With LAK, we obtain for GaSiO3 (space group #162) (remark: doubtful: the cell may not be fully relaxed) an electron effective mass m* of 0.40 m₀.
With rVV10, we obtain for C9H6FNO3Te (space group #2) a formation energy from the elements of -0.2 eV per atom.
With HSE06, we obtain for Na4Y2ScInSe8 (space group #12) a computed band gap of 1.4 eV.
With PBEsol, we obtain for Eu2H3I (space group #164) a VRH shear modulus G of 27.07 GPa, an E_Hill of 67.06 GPa, a C11 of 87.35 GPa, a C12 of 26.16 GPa, a C13 of 20.88 GPa and a C33 of 76.26 GPa.
With PBEsol, we obtain for Sc5In4Tl (space group #123) a density of states within about 0.2 eV of the Fermi energy of 0.966 states/eV per atom.
Calculations on ordered Ge0.5Si0.5O2 (space group #65) with PBEsol yield an atomic volume of 9 Å³/atom.
Calculations on Ba2ZrO2Se2 (space group #139) with mBEEF yield a formation energy from the elements of -2.7 eV per atom.
With r2SCAN, we obtain for La6Cu2ZnAg3 (space group #107) (keeping the Y6Cu2ZnAg3 lattice) a density of states within about 0.4 eV of the Fermi energy of 0.900 states/eV per atom.
Calculations on Mn2Fe5Ni (space group #99) with HSE06 yield a net spin moment of 2.7 Bohr magnetons per atom.
With HSE06, we obtain for Mn2Ir3Ge (space group #194) (remark: not the ground state) a density of states within about 0.4 eV of the Fermi energy of 0.458 states/eV per atom, a spin polarization near the Fermi level of 4.79 % and a maximum spin magnetic moment on a single atom of 4.464 Bohr magnetons.
With PBEsol, we obtain for ordered TiNi2Al0.5Ga0.5 (space group #123) a wavenumber of the lowest-lying optical phonon at the Brillouin zone centre (negative if imaginary) of 92.63 cm⁻¹.
With PBEsol, we obtain for MgB2SiN4 (space group #121) (remark: without LO-TO splitting) a highest-frequency Γ mode without LO–TO splitting of 943 cm⁻¹.
Calculations on MgLaNi2P2 (space group P-3m1) with SevenNet-l3i5 (machine-learned potential) yield a wavenumber of the lowest-lying optical phonon at the Brillouin zone centre (negative if imaginary) of 99.46 cm⁻¹.
Calculations on PtAgO2 (space group P2/m) with PBEsol yield an atomic volume of 13 Å³/atom.
Calculations on ordered GeS0.5Te0.5 (space group #160) ((0001) biaxial strain, ε = -1.5%) with MACE-MPA-0 (machine-learned potential) (remark: doubtful: it relaxed to a cell whose proportions differ from the given one's by over 8%) yield an atomic volume of 25 Å³/atom.
With r²SCAN+D4, we obtain for C2H4S2 (space group #33) (under 3 GPa pressure) an atomic volume of 11 Å³/atom.
With TM, we obtain for Ta2RuSi2 (space group #127) a formation energy from the elements of -0.7 eV per atom.
With GW (G0W0@PBEsol), we obtain for TiSi (space group Cmmm) a density of states within about 0.2 eV of the Fermi energy of 0.539 states/eV per atom and a Fermi velocity averaged over the Fermi surface of 4.580 10⁵ m/s.
With r2SCAN, we obtain for Pt2Si (space group P-62m) (+1.5% shear strain between [1-100] and [11-20]) a density of states within about 0.2 eV of the Fermi energy of 0.198 states/eV per atom, an E(ε) − E(0) of 0.074 meV atom⁻¹ and a shear stress τ of 0.118 GPa.
With PET-OMat-S (machine-learned potential), we obtain for Cs2Cu2ZrTe4 (space group #21) ((001) biaxial strain, ε = -0.75%) an E(ε) − E(0) of 0.562 meV atom⁻¹ and an average of the two in-plane principal stresses (tension taken as positive) of -0.349 GPa.
Calculations on Ba3Mg6Pt3Ag2Au (space group #42) ((010) biaxial strain, ε = +1.5%) with r2SCAN (remark: doubtful: the average over energy may be far from the value at the Fermi level itself, and can even change the other way) yield a density of states within about 0.4 eV of the Fermi energy of 0.421 states/eV per atom.
Calculations on delafossite YCuO2 (space group R-3m) (+1.2% biaxial strain in the (10-10) plane) with PET-OMAD-S (machine-learned potential) yield an atomic volume of 15 Å³/atom.
With r2SCAN, we obtain for FeO2Cl (space group #12) a formation energy from the elements of -0.8 eV per atom.
With PBEsol, we obtain for Hf5Zn2Al (space group #139) a formation energy from the elements of -0.2 eV per atom.
Calculations on WCoFe6 (space group #69) with PBEsol (remark: doubtful) yield a net spin moment of 0.2 Bohr magnetons per atom.
Experimentally, Pt2Si3 (P63/mmc) has a = 3.841, c = 11.924 Å (film, X-ray diffraction). Calculations on Pt2Si3 (space group #194) (under 4 GPa pressure) with r2SCAN yield an a-axis length of 3.879 Å, a lattice parameter c of 11.95 Å, a ρ_calc of 10.12 g/cm³, a nearest-neighbor distance averaged over all atoms of 2.446 Å, a smallest first-neighbour distance of platinum of 2.404 Å and a maximum first-shell bond length around platinum of 2.694 Å.
Calculations on Pb4SSeTe2 (space group Imma) (Imma order with 62% unlike pairs) with GFN1-xTB (tight binding) yield a vt (polycrystal) of 2.286 km/s and a Debye temperature from elastic constants of 251.4 K.
With HSE06, we obtain for LaCu6As2 (space group #123) (remark: doubtful: it includes the strain energy of another functional's geometry) a formation energy from the elements of -0.4 eV per atom.
With MS-B86bl, we obtain for V2MoSe6 (space group P-6m2) (remark: doubtful: the gap is so narrow that the bands may be crossed or inverted) a computed band gap of 0.1 eV.
With HSE06, we obtain for MgCd2SnO4 (space group Imm2) (remark: doubtful: it includes the strain energy of another functional's geometry) a formation energy from the elements of -1.2 eV per atom.
Calculations on Mg3Cd2HgTe6 (space group Cm) (+1.5% uniaxial strain along [100]) with HSE06 yield a computed minimum vertical band gap of 1.758 eV, an E(ε) − E(0) of 0.902 meV atom⁻¹ and a uniaxial stress (tension positive) of 0.585 GPa.
Calculations on NaLiZnO2 (space group #156) with PBEsol yield an atomic volume of 11 Å³/atom.